tetragonal cadmium phosphide was studied in r2SCAN0, where its calculated band gap equals 1.56 eV. Experimentally, it has a band gap of 0.55 eV (tetragonal). Within HSE, Li2MoO3(TeO3) (space group P21/c, No. 14) is found to have a volume of 12.2 Å³/atom. As measured, it has a volume of 12.17 Å³/atom (293 K, diffraction). Within B3LYP, rock-salt strontium oxide is found to have a calculated band gap of 5.22 eV. As measured, it has a band gap of 6.0 eV. carlinite (thallium(I) sulfide) was studied in vdW-DF2 (remark: it relaxed far from the starting structure), where its volume equals 36.1 Å³/atom. In the lab, Tl2S (R3) shows a volume of 28.71 Å³/atom (diffraction). AlB2-type VB2 (space group P6/mmm) was studied in r²SCAN, where its cohesive energy equals 6.46 eV per atom. As measured, VB2 (P6/mmm) has a cohesive energy of 6.43 eV per atom (hexagonal, atomization energy from thermochemical data at 298 K). Within SCAN, rock-salt KBr (space group Fm-3m) is found to have a longitudinal speed of sound of 3.21 km/s, a transverse speed of sound of 1.79 km/s and a Debye temperature of 174 K. In experiments on KBr (Fm-3m), the longitudinal speed of sound is 3.051 km/s (rock salt, single crystal, 300 K, Hill average of single-crystal constants, ultrasonic pulse), the transverse speed of sound is 1.685 km/s (NaCl structure, polycrystal, derived from elastic constants and density, VRH average) and the Debye temperature is 177 K (rock salt). Within r2SCAN0, Dy3Ga5O12 garnet is found to have a formation energy of -2.90 eV/atom. Bi2Hg3S2Cl8 (space group C2/m, No. 12) was studied in HSE06, corrected for spin-orbit coupling, where its formation energy equals -0.74 eV/atom. Within rev-vdW-DF2, B2 ScAg (space group Pm-3m, No. 221) is found to have a lattice constant a of 3.405 Å. Experimentally, ScAg (Pm-3m) has a = 3.412 Å (CsCl type, 298 K). Within r2SCAN+D4, EuMnO3 (space group Pnma) is found to have a spin moment of Eu of 6.27 μB and a spin moment of Mn of 3.03 μB. Within r2SCANh, chromium (space group Im-3m, No. 229) is found to have a volume of 13.8 Å³/atom. In the lab, Cr (Im-3m) shows a volume of 11.99 Å³/atom (diffraction). B2 LaAg was studied in BLYP, where its formation energy equals -0.37 eV/atom. Mn4Nb2O9 (space group P-3c1, No. 165) was studied in PBE0 (remark: of the electrons alone, at long wavelengths), where its refractive index equals 2.13 and its birefringence equals 0.0761. eulytine (bismuth orthosilicate) was studied in GGA-PBE, where its volume equals 15.0 Å³/atom. Experimentally, it has a volume of 14.38 Å³/atom (diffraction). Within r2SCAN+D3, double perovskite cesium sodium iron chloride (space group Fm-3m, No. 225) (remark: without LO-TO splitting) is found to have a highest zone-center phonon of 293 cm-1. In the lab, it shows a highest zone-centre phonon of 299.7 cm⁻¹ (single crystal, 110 K, polarised Raman scattering). Within r2SCAN+D4, spinel ZnCr2S4 (space group Fd-3m) is found to have a formation energy of -1.11 eV/atom. Within optB86b-vdW, rock-salt yttrium monosulfide is found to have an elastic constant C33 of 252 GPa, an elastic constant C44 of 22.6 GPa and an elastic constant C66 of 22.6 GPa. As measured, it has a C44 of 30 GPa. Within PET-OMat (a learned potential that was trained on PBE), at its own relaxed structure and not DFT's, Ta5Ge3 (space group I4/mcm, No. 140) is found to have a volume of 16.8 Å³/atom. Within PBE+D3, α-alumina is found to have an electronic permittivity of 3.25. When it is measured, the electronic permittivity is 3.1 (single crystal, 300 K). Within HSE06+D3, KEuPSe4 (space group P21/m, No. 11) is found to have a calculated band gap of 1.85 eV. As measured, KEuPSe4 (P21/m) has an optical gap of 1.88 eV (at an unstated temperature). Within PBE0, chromium(III) oxychloride (space group Pmmn, No. 59) is found to have a lattice constant a of 3.188 Å, a lattice constant b of 3.860 Å and a lattice constant c of 8.718 Å. When it is measured, a = 3.179 Å (on the paper's own axes). Within r²SCAN, kyawthuite (bismuth antimonate) (remark: the highest polar mode's) is found to have a TO phonon at Γ of 707 cm⁻¹. Within B3LYP, rock-salt TiN (space group Fm-3m) is found to have an elastic constant C33 of 577 GPa, an elastic constant C44 of 181 GPa and an elastic constant C66 of 181 GPa. In the lab, it shows a C44 of 163 GPa (cubic). Hg3Se2Br2 (space group C2/m) was studied in revPBE (remark: it relaxed far from the starting structure), where its lattice constant a equals 20.367 Å, its lattice constant b equals 10.177 Å, its lattice constant c equals 10.244 Å and its cell angle β equals 87.43 degrees. In experiments on it, a = 17.529, b = 9.408, c = 9.775 Å (on the paper's own axes).